DFT results

monoclinic C$_{2}$H$_{7}$NS [Cc], under 4.5 GPa | rVV10 | cell volume per atom 8 Å³ per atom; vs measured: C2H7NS (Cc) at ambient pressure: volume 9.54 Å³/atom (193 K, diffraction)
rhombohedral GdInS$_{2}$ [R$\bar{3}$m] | HSE (remark: doubtful: it includes the strain energy of another functional's geometry) | formation energy -1.5 eV/atom
cubic HfFe$_{2}$Al [Fm$\bar{3}$m] | GGA-PBEsol | D(E) averaged from about 0.4 eV below to about 0.4 eV above E$_{F}$ 1.031 states/eV per atom | near-E$_{F}$ spin polarization -45.47 % | maximum site-projected spin moment 0.480 μB
monoclinic Na$_{2}$ScTiO$_{4}$ [P2/m], +2.4% isotropic strain within the (001) plane | PBEsol+SOC | magnetic moment per atom 0.1 μ_B/atom
rhombohedral MgTiF$_{6}$ (magnesium hexafluorotitanate) [R$\bar{3}$] | GGA-PBEsol (remark: doubtful: the cell may not be fully relaxed) | compression modulus 19 GPa
trigonal Ni$_{2}$Au$_{3}$CuSn$_{6}$ [P$\bar{3}$1m] | r²SCAN | formation energy -0.2 eV/atom
trigonal W$_{2}$TiSiC$_{4}$ [P3m1] | r²SCAN | unit-cell edge length a 3.203 Å | c 11.01 Å | mass density 8.346 g/cc | mean nearest-neighbour (NN) spacing 1.957 Å
trigonal WCl$_{6}$ (tungsten hexachloride) [P$\bar{3}$1m], keeping the TcCl$_{6}$ lattice | LDA | calculated minimum direct band gap 1.510 eV
orthorhombic La$_{2}$CuO$_{4}$ (lanthanum cuprate) [Cmce], +3% axial strain in the [010] direction | r²SCAN | D(E) averaged from about 0.4 eV below to about 0.4 eV above E$_{F}$ 0.131 states/eV per atom | total energy per atom referenced to zero strain 6.856 meV atom⁻¹ | uniaxial stress (+ tensile, − compressive) 5.493 GPa
rhombohedral Al$_{6}$GaP$_{4}$As$_{3}$ [R3m], -0.8% isotropic strain within the (0001) plane | GGA-PBEsol | cell volume per atom 21 Å³ per atom
rhombohedral Ga$_{7}$P$_{3}$As$_{4}$ [R3m] | MACE-MPA-0 (machine-learned potential) (remark: without LO-TO splitting) | highest optical phonon frequency at Γ 353 1/cm
trigonal Ta$_{2}$W$_{9}$Mo [P$\bar{3}$m1], +0.8% isotropic strain within the (11$\bar{2}$0) plane | EAM (force field) | cell volume per atom 16 Å³ per atom
orthorhombic RuNi$_{5}$ [Amm2] | HSE | calculated band-gap energy 0.0 eV
cubic rubidium hexaiodotellurate | r2SCAN0 | calculated band-gap energy 2.7 eV; vs measured: Rb2TeI6 (P4/mnc): optical gap 1.43 eV (optical)
orthorhombic Cd$_{7}$Cu [Fmmm] | r²SCAN (remark: doubtful: it relaxed to a cell whose proportions differ from the given one's by over 8%) | cell volume per atom 20 Å³ per atom
hexagonal InBi$_{2}$ [P6/mmm], -0.8% axial strain in the [1$\bar{1}$00] direction | r²SCAN | cell volume per atom 31 Å³ per atom
trigonal Be$_{3}$Zn$_{3}$S$_{4}$Te$_{2}$ [P3m1] | GLLB-SC | calculated minimum direct band gap 2.284 eV
Li3CeSb2 [P-3m1] | MGGAC | maximum site-projected spin moment 1.062 μB | median of the energy distribution of optical transitions 3.278 eV
cubic Ar (argon) [Fm$\bar{3}$m], under 4.5 GPa | LDA | hole effective mass (harmonic mean over directions) 1.552 m0
K2NiF4 [I4/mmm] | HSE (remark: not the ground state) | magnetic moment per atom 0.3 μ_B/atom
rhombohedral SrCO$_{3}$ (strontium carbonate) [R32] | r²SCAN | cell volume per atom 15 Å³ per atom; vs measured: SrCO3 (Pnma): volume 12.95 Å³/atom (diffraction)
hexagonal Co$_{4}$PtNi [P$\bar{6}$m2] | GGA-PBEsol | elastic constant C$_{13}$ 139.1 GPa | elastic constant C$_{33}$ 427.7 GPa | elastic constant C$_{44}$ 94.40 GPa | maximum site-projected spin moment 1.784 μB | Poisson's ratio (Voigt–Reuss–Hill average) 0.292 | isotropic aggregate V$_{P}$ 5.793 km/s
hexagonal BaPt$_{2}$Ge [P6$_{3}$/mmc] | HISS | calculated band-gap energy 0.0 eV
SrLaCuS3 [Cmcm], +0.8% uniaxial strain along [010] | r²SCAN | longest La–X distance (X = first-shell neighbor) 2.885 Å | mean transverse strain ε$_{trans}$ -0.204 %